Computed values

| Crystal | Space group | Case | Functional | Remark | Result | experimental value |
|---|---|---|---|---|---|---|
| Ba3Zn2Sn2 | C2/m | neutral Sn interstitial, 28-atom cell, from the pure elements | PET-OMAD-S (machine-learned potential) | - | defect formation energy -0.48 eV | - |
| AlB4N5 | I-4, tetragonal | Pb-for-Al substitution, 1/4 substitution | rMGGAC | - | net spin magnetisation per cell 1.002 μ_B; maximum site-projected spin moment 0.210 μ_B | - |
| FeNbF6 | Fm-3m, cubic | neutral missing Nb atom, 32-atom simulation cell, with respect to the elemental phases | GGA-PBEsol | - | defect formation energy 5.52 eV | - |
| (001)-oriented SrNiAl2 surface | Cmcm, orthorhombic | 10.7 Å thick film | HSE | - | calculated band gap 0.00 eV | - |
| Cu3AgCd2Ge2S4Se4 | C2, monoclinic | - | r²SCAN | - | harmonic mean of the directional hole effective masses 0.297 m₀; mixing energy relative to Cu2CdGeS2Se2 and Ag2CdGeS2Se2 in the Fmm2 structure 4.839 meV atom⁻¹ | - |
| TiNiSb | F-43m | (110) surface, 12.5 Å film | HISS | doubtful: it includes the strain energy of another functional's geometry | specific surface energy 1.25 J/m² | - |
| Ti2Sn2S5Se3 | Cm, monoclinic | - | HSEsol | - | calculated maximum bandgap in the neighbourhood of the Fermi energy 0.503 eV; calculated gap between the highest occupied and lowest unoccupied levels 0.503 eV | - |
| TiRu4NiAl2 | R-3m, rhombohedral | neutral missing Ru atom (14-fold site), 32-atom simulation cell, with respect to the elemental phases | GGA-PBEsol | - | defect formation energy 1.95 eV | - |
| Pt2Pd3Cu | P4/mmm, tetragonal | neutral N in an interstitial position, supercell size: 54 atoms | r²SCAN | - | density of electronic states g(E) within roughly 0.4 eV on either side of the Fermi level 1.166 states/eV per atom | - |
| Zr3Se2Te4 | P-3m1, trigonal | neutral missing Zr atom (next to 6 Se), 36-atom simulation cell, with respect to the elemental phases | r2SCAN+rVV10 | doubtful: it includes the strain energy of another functional's geometry | defect formation energy 7.64 eV | - |
| Mg5Rh4In | P4/mmm | (110) surface, 6.6 Å film | r²SCAN | - | mean NN distance 2.676 Å; film thickness measured between the outermost atomic centers 4.917 Å; closest atom–atom distance 2.587 Å | - |
| (010)-oriented U2SbAsSe2 surface | P2_1/m, monoclinic | 8.0 Å thick film | PBEsol+SOC | - | workfunction 4.09 eV | - |
| KLiSO4 | P63 | P substituting for O (2-fold site), 1 in 24 | r2SCAN+rVV10 | doubtful: it includes the strain energy of another functional's geometry | energy of substitution 6.24 eV | - |
| LaIrAl | P-62m | (10-10) surface, 6.1 Å film | GGA-PBEsol | - | density of electronic states g(E) within roughly 0.2 eV on either side of the Fermi level 0.592 states/eV per atom | - |
| Ta2WMoSe8 | P3m1, trigonal | P-for-Se substitution (site 1 of 8), 1/24 substitution | r2SCAN+SOC | - | density of electronic states g(E) within roughly 0.4 eV on either side of the Fermi level 0.327 states/eV per atom | - |
| HfTe | P4/nmm, tetragonal | two-dimensional crystal, 3-layer | LDA | - | calculated band gap 0.00 eV | - |
| (110)-oriented Heusler TiFe2Si surface | - | 8.0 Å thick film | r2SCAN+rVV10 | - | calculated band gap 0.00 eV | TiFe2Si (full Heusler L2_1, Fm-3m): band gap = 0.4 eV (film, 300 K, optical absorption) |
| (110)-oriented ScHfAg surface | Pnma, orthorhombic | 8.5 Å thick film | GGA-PBEsol | - | density of electronic states g(E) within roughly 0.2 eV on either side of the Fermi level 1.020 states/eV per atom | - |
| (101)-oriented Fe5Al4Si surface | P4/mmm, tetragonal | 8.3 Å thick film | GGA-PBEsol | doubtful | mean NN distance 2.407 Å; film thickness measured between the outermost atomic centers 7.867 Å; closest atom–atom distance 2.325 Å | - |
| (010)-oriented AgBi2S3Cl surface | P2_1/m, monoclinic | 9.9 Å thick film | LDA | doubtful: it includes the strain energy of another functional's geometry | specific surface energy 0.74 J/m² | - |
| CdNb2O6 | C2/m, monoclinic | - | GGA-PBEsol | - | ε∞ (isotropic average) 4.857; static refractive index n(0) averaged over directions 2.204 | - |
| RbMgBi | P4/nmm | - | CAM-B3LYP | - | calculated band gap 3.13 eV | - |
| (10-10)-oriented Sc3CuZn3Si2 surface | P-62m, hexagonal | 16.6 Å thick film | HSE | doubtful: it includes the strain energy of another functional's geometry | specific surface energy 1.75 J/m² | - |
| HfZrSe3Te | P-3m1, trigonal | neutral missing Se atom (site 1 of 3), supercell size: 36 atoms | r2SCAN+D3(BJ)-ATM | - | density of electronic states g(E) within roughly 0.4 eV on either side of the Fermi level 0.339 states/eV per atom | - |